Lattice constant c, by material and method

PrOCl (P4/nmm): calculated: PBEsol 6.717 Å; LDA 6.682 Å | experiment: 6.81 Å (PbFCl type); 6.802 Å (PbFCl type, 298 K); 6.799 Å; 6.79 Å (PbFCl type)
Ba5Ge3 (P4/ncc): calculated: PBEsol 16.42 Å | experiment: 16.554 Å (298 K, diffraction)
corundum V2O3: calculated: LDA 14.15 Å; PBEsol 14.24 Å | experiment: 14.003 Å (corundum, single crystal, metallic phase); 14.008 Å (karelianite); 14.002 Å (corundum, 298 K)
RbAu3Se2 (P-3m1): calculated: PBEsol 5.372 Å; PBE 5.636 Å; HSE06 5.674 Å | experiment: 5.224 Å (single crystal, single-crystal diffraction)
ScTlTe2 (R-3m): calculated: PBE 24.43 Å; r2SCAN 24.33 Å | experiment: 24.099 Å (powder)
CaC2-type GdC2: calculated: BEEF-vdW 6.31 Å; HSE06 6.25 Å; BLYP 6.327 Å; PBE 6.269 Å; PBE0 6.249 Å; HSE06+D3 6.204 Å; PBEsol 6.212 Å; r2SCAN 6.266 Å | experiment: 6.27 Å (CaC2 type); 6.26 Å (CaC2 type); 6.275 Å (CaC2 type, tetragonal); 6.295 Å
FePSe3 (R-3): calculated: r2SCAN+rVV10 18.74 Å | experiment: 19.8 Å (single crystal); 19.812 Å (154 K)